At the r2SCAN+U level, CsCo(SO4)2 (P-1) shows a maximum local moment m_max of 3.05 Bohr magnetons, a magnetisation μ_0M of 0.00 T and an energy by which FM order is favored over the best competing order of -9 meV per magnetic atom.

At the r2SCAN+U level, manganese(II) tungstate (MnWO₄) (F4̄3m) shows a maximum local moment m_max of 4.04 Bohr magnetons, a magnetisation μ_0M of 0.00 T and an energy by which FM order is favored over the best competing order of -6.6 meV per magnetic atom. Experimentally, MnWO4 (wolframite, monoclinic P2/c) has an ordered moment of 4.5 μB (for Mn, 9 K, neutron diffraction).

According to r2SCAN+U, Mn5Sb2F30 (P-1) has a maximum local moment m_max of 2.38 Bohr magnetons, a magnetisation μ_0M of 0.00 T and an energy by which FM order is favored over the best competing order of -2 meV per magnetic atom.

At the r2SCAN+rVV10 level, USbS (I4/mmm) (remark: the magnetic order is undecided) shows a maximum local moment m_max of 2.52 Bohr magnetons, a magnetisation μ_0M of 0.45 T, a magnitude of the spin polarization at the Fermi level of 68 % and an energy by which FM order is favored over the best competing order of 1 meV per magnetic atom.

At the r2SCAN+U+rVV10 level, MoCoI₅ (Ama2) shows a maximum local moment m_max of 2.57 Bohr magnetons, a magnetisation μ_0M of 0.00 T and an energy by which FM order is favored over the best competing order of -74 meV per magnetic atom.

According to r²SCAN, Ga₃Sc₅ (I4/mcm) has a maximum local moment m_max of 0.10 Bohr magnetons, a magnetisation μ_0M of 0.06 T, a magnitude of the spin polarization at the Fermi level of 5 % and an energy by which FM order is favored over the best competing order of 2 meV per magnetic atom.

According to r2SCAN+U, CrFe₂CdO₆ (P1) has a maximum local moment m_max of 3.90 Bohr magnetons, a magnetisation μ_0M of 0.22 T and an energy by which FM order is favored over the best competing order of -142 meV per magnetic atom.

According to r2SCAN+rVV10, CoLa₂Cs₂S₅ (R3m) has a maximum local moment m_max of 2.41 Bohr magnetons, a magnetisation μ_0M of 0.00 T and an energy by which FM order is favored over the best competing order of -58 meV per magnetic atom.

At the r²SCAN level, cubic SrVO3 (Pm-3m) shows a maximum local moment m_max of 0.82 Bohr magnetons, a magnetisation μ_0M of 0.21 T, a magnitude of the spin polarization at the Fermi level of 99 % and an energy by which FM order is favored over the best competing order of 4 meV per magnetic atom.

At the r2SCAN+rVV10 level, EuAg₂NaTe₄ (I4mm) (remark: the magnetic order is undecided) shows a maximum local moment m_max of 6.82 Bohr magnetons, a magnetisation μ_0M of 0.37 T, a magnitude of the spin polarization at the Fermi level of 83 % and an energy by which FM order is favored over the best competing order of 1 meV per magnetic atom.

According to r2SCAN+U, ScCo₃NiO₈ (C2/m) has a maximum local moment m_max of 1.70 Bohr magnetons and an energy by which FM order is favored over the best competing order of -17 meV per magnetic atom.

According to r²SCAN, CuGdSb₂ (P4/nmm) has a maximum local moment m_max of 7.08 Bohr magnetons, a magnetisation μ_0M of 0.00 T, a magnitude of the spin polarization at the Fermi level of 0.0 % and an energy by which FM order is favored over the best competing order of -4 meV per magnetic atom.

According to r²SCAN, Cr₂Ni₂Sr₄O₁₁ (C2/m) has a maximum local moment m_max of 1.44 Bohr magnetons, a magnetisation μ_0M of 0.00 T and an energy by which FM order is favored over the best competing order of -82 meV per magnetic atom.

At the r²SCAN level, OsCr₂V₃Si₂ (Pmm2) shows a maximum local moment m_max of 1.52 Bohr magnetons, a magnetisation μ_0M of 0.00 T, a magnitude of the spin polarization at the Fermi level of 0.0 % and an energy by which FM order is favored over the best competing order of -43 meV per magnetic atom.

According to r2SCAN+rVV10, ilmenite-type manganese metagermanate (R3̄) has a maximum local moment m_max of 4.09 Bohr magnetons, a magnetisation μ_0M of 0.00 T and an energy by which FM order is favored over the best competing order of -60 meV per magnetic atom. Experiment gives it an ordered moment of 4.6 μB (for Mn, at 4.2 K, by neutron diffraction, on a powder).

According to r²SCAN, Mn3PbBi2 (P63/mmc) has a maximum local moment m_max of 4.09 Bohr magnetons, a magnetisation μ_0M of 0.92 T, a magnitude of the spin polarization at the Fermi level of 32 % and an energy by which FM order is favored over the best competing order of 73 meV per magnetic atom.